Formula  Space group  System  Functional  Remark  Result  observed
Ti2SiB2  Cmmm, orthorhombic  -  r2SCAN  -  cell volume per atom 11.4 Å³/atom  -
V2W2O11  C2/m  -  a fit to the RPA's screening (on r2SCAN's bands)  -  inverse screening length μ 1.29 Å⁻¹  -
Nd5NSe4(211) slab  P21/m, monoclinic  -  r2SCAN  -  WF 2.46 eV  -
Sr2Th3Si3C(11-22) slab  P63/mcm, hexagonal  -  r2SCAN  -  surface energy 0.99 J m⁻²  -
BaRuSi  P4/nmm  (001) surface  r2SCAN  -  surface energy 0.17 J m⁻²  -
Sn2P2Se6  R-3, rhombohedral  -  HSE06  -  calculated electronic band gap 1.48 eV  Sn2P2Se6 (Pc): band gap = 2.0 eV (77 K)
Cs2HgCd2Te4(011) slab  Ibam, orthorhombic  -  r2SCAN+rVV10  -  surface energy 0.32 J m⁻²  -
SrZr2N3(01-12) slab  P-3m1, trigonal  -  PBEsol  -  WF 1.95 eV  -
NaCl-type SrO  -  -  r2SCAN+rVV10  -  modulus of rigidity 61 GPa; Young's modulus 152 GPa  shear modulus = 59 GPa (cubic, polycrystal, 293 K), Young's modulus = 143 GPa (cubic, polycrystal, 293 K, isotropic average from single-crystal data)
Sr2AlSi  R3m, rhombohedral  -  r2SCAN+rVV10  -  net magnetization 0.16 Bohr magnetons per atom  -
Rh3Pd4As10P4(100) slab  P21/c, monoclinic  slab: large  r2SCAN  -  ΔE_ads(NH3) at the r²SCAN level -0.81 eV  -
Cs4Zr15C12S6  P-3, trigonal  -  r2SCAN+rVV10  the magnetic order is undecided  net magnetization 0.00 Bohr magnetons per atom  -